DFT results

[DFT-r2SCAN] In2GaP3 (I-4m2), biaxial ε∥ = -3%, (001) plane: energy relative to the unstrained cell = 15.64 meV/atom, mean in-plane stress, positive in tension = -3.608 GPa
[DFT-HSE06] In2GaAs3 (I-4m2): calculated band gap = 0.34 eV
[Tersoff (force field)] GeSi3 (P-4m2), (001) biaxial strain, ε∥ = -4.5%, ε⊥ = 0: lowest optical phonon at the zone centre (negative if imaginary) = 209.6 cm⁻¹
[DFT-r2SCAN] La2Pd2ZnSn (Pc): calculated band gap = 0.00 eV
[DFT-PBEsol] Hg2Mg3S4Se (R3m): volume = 24.4 Å³ per atom
[DFT-PBE] ScZn2 (I41/amd): lattice constant a = 4.245 Å, density = 5.598 g/cm³, mean distance to the nearest neighbour = 2.775 Å
[MACE-MPA-0 (machine-learned potential)] KCu2NbSe4 (Ama2), biaxial ε∥ = -0.8%, (001) plane: energy relative to the unstrained cell = 0.328 meV/atom, mean in-plane stress, positive in tension = -0.243 GPa
[PBEsol+D3] CuAu-ordered InGaSb2: volume = 31.5 Å³ per atom
[LAK] RuPtPdNi (Pmmm) (remark: doubtful: it includes the strain energy of another functional's geometry): formation energy = 0.23 eV per atom
[DFT-PBE] GaAlN2 (P3m1), -1.5% [0001] uniaxial strain: calculated band gap = 2.81 eV
[SevenNet-0 (machine-learned potential)] Cd3ZnTe4 (P-43m): volume = 34.6 Å³ per atom
[DFT-PBEsol] PbGeBr4 (C2/m): calculated smallest direct gap = 2.195 eV
[rev-vdW-DF2] alpha-GeSe (Pnma): calculated smallest direct gap = 0.841 eV [lab value: smallest direct gap = 1.21 eV (orthorhombic layered, 300 K, photoreflectance)]
[DFT-r2SCAN] Ti2CSn (P63/mmc), at the lattice parameters of Hf2CSn: lowest optical phonon at the zone centre (negative if imaginary) = 49.12 cm⁻¹
[PBE+D3(BJ)] AlB7N6As2 (Pm): density = 2.855 g/cm³, mean distance to the nearest neighbour = 1.608 Å, lattice constant a = 4.310 Å, lattice constant b = 2.564 Å, lattice constant c = 17.78 Å, β of the conventional cell = 94.98 °
[PBE+rVV10L] WTi2ReS8 (P-6m2) (remark: doubtful): density of states within about 0.4 eV of the Fermi level = 0.371 states/eV per atom, spin polarisation near the Fermi level = 12.99 %
[mBJ] CaIn2ZrO6 (R32): hole mass (harmonic mean over directions) = 1.701 m_e
[DFT-PBEsol] InGaAs2 (Cm), +2.4% [010] uniaxial strain: energy relative to the unstrained cell = 3.299 meV/atom, uniaxial stress, positive in tension = 1.858 GPa
[DFT-PBEsol] Ge3Si5 (Pmm2): transverse speed of sound in a polycrystal = 4.027 km/s, elastic Debye temperature = 481.2 K
[DFT-PBEsol] Na2TaNbO6 (P4/mmm): shear modulus (Hill average) = 112.5 GPa, Young's modulus (Hill average) = 284.4 GPa, elastic constant C11 = 455.9 GPa, elastic constant C12 = 73.54 GPa, elastic constant C13 = 73.48 GPa
[DFT-PBE] GeSi2N4 (P21/m), under +3% shear between [010] and [100]: mean distance to the nearest neighbour = 1.756 Å, shortest distance from Ge to its first shell of neighbours = 1.829 Å, longest distance from Ge to its first shell of neighbours = 1.865 Å
[DFT-PBE] ZnMn2O4 (Imma): lattice constant a = 5.864 Å, lattice constant b = 5.972 Å, lattice constant c = 8.712 Å, density = 5.208 g/cm³, mean distance to the nearest neighbour = 1.959 Å, shortest distance from O to its first shell of neighbours = 1.917 Å [lab value: ZnMn2O4 (hetaerolite, tetragonal, I41/amd): density = 5.18 g/cm³ (specific gravity of mineral)]
[DFT-PBEsol] spinel CuV2S4, P = 6 GPa: volume = 15.3 Å³ per atom
[DFT-r2SCAN] In3PAsSb (Cm), +1.5% [100] uniaxial strain: longest distance from P to its first shell of neighbours = 2.605 Å, mean transverse strain = -0.339 %
[DFT-PBEsol] Ga4Sb3As (P-43m): formation energy = -0.15 eV per atom
[DFT-PBE] AuZnAl (F-43m): volume = 18.8 Å³ per atom
[DFT-r2SCAN] RbMnSb (P4/nmm): net magnetic moment = 0.00 μB per atom
[PET-OMat-S (machine-learned potential)] ScV2CoH6 (Amm2): volume = 7.6 Å³ per atom
[DFT-PBE] ScCu2InO4 (P2/m), biaxial ε∥ = +1%, (001) plane: mean electron effective mass = 0.67 electron masses
[DFT-PBE] Dy3Co4Al4 (I-43m) (remark: 4f levels left out): calculated gap between filled and empty bands at the mesh's k-points, which can be wider than the band gap (0 if under 0.1 eV) = 0.00 eV
[r²SCAN+D3(BJ)] SnF2Br2 (Cmmm), biaxial ε∥ = +2.4%, (010) plane: lowest optical phonon at the zone centre (negative if imaginary) = 51.47 cm⁻¹
[MACE-MPA-0 (machine-learned potential)] La3Ga2Al2Cl (Cm), +1.6% uniaxial strain along [010], other dimensions held: energy relative to the unstrained cell = 1.879 meV/atom, uniaxial stress, positive in tension = 1.498 GPa